First-principles data

At the GFN1-xTB (tight binding) level, Nb8Ag (I4/mmm, No. 139) shows a volume of 18 Å³ per atom.
At the SevenNet-0 (machine-learned potential) level, Zr2GaN (C2/m) shows a volume of 17 Å³ per atom.
According to DFT-PBEsol, InAl2PAs2 (P3m1, No. 156) (-1% uniaxial strain along [0001]) has a volume of 24 Å³ per atom.
According to LAK, AuInSn (F-43m) has a volume of 26 Å³ per atom.
At the EAM (force field) level, bcc Mo (-1.5% uniaxial strain along [001]) shows a volume of 16 Å³ per atom. In the lab, unstrained Mo (Im-3m) shows a volume of 15.59 Å³/atom (diffraction).
According to DFT-PBEsol, Y2BiSbSe6 (Pm, No. 6) has a volume of 26 Å³ per atom.
According to DFT-PBEsol, CdBiO2Cl (P21/m, No. 11) has a volume of 19 Å³ per atom. Experiment gives CdBiO2Cl (P21/m) a volume of 18.65 Å³/atom (293 K, diffraction).
According to BLYP, Zr2Cd (I4/mmm) has a volume of 24 Å³ per atom.
According to DFT-PBEsol, Mg2ScZn6 (P6/mmm, No. 191) has a volume of 16 Å³ per atom.
At the DFT-PBEsol level, Co2AgAl (Fmmm, No. 69) (remark: doubtful: it relaxed to a cell whose proportions differ from the given one's by over 8%) shows a volume of 13 Å³ per atom.
According to rVV10, Ta2Si (P-3m1, No. 164) has a volume of 18 Å³ per atom.
According to r2SCAN+rVV10, Sb4O4TeS (Cmmm, No. 65) has a volume of 17 Å³ per atom.
According to GAM, Hf3SnO8 (C2/m, No. 12) has a volume of 13 Å³ per atom.
According to r2SCAN+D3(BJ), Ti2NbIn (Fm-3m, No. 225) has a volume of 18 Å³ per atom.
At the DFT (LDA) level, InAl4P3As2 (R3m, No. 160) (at 4.5 GPa) shows a volume of 21 Å³ per atom.
According to PET-OMat-S (machine-learned potential), In5GaN6 (P31m, No. 157) has a volume of 15 Å³ per atom.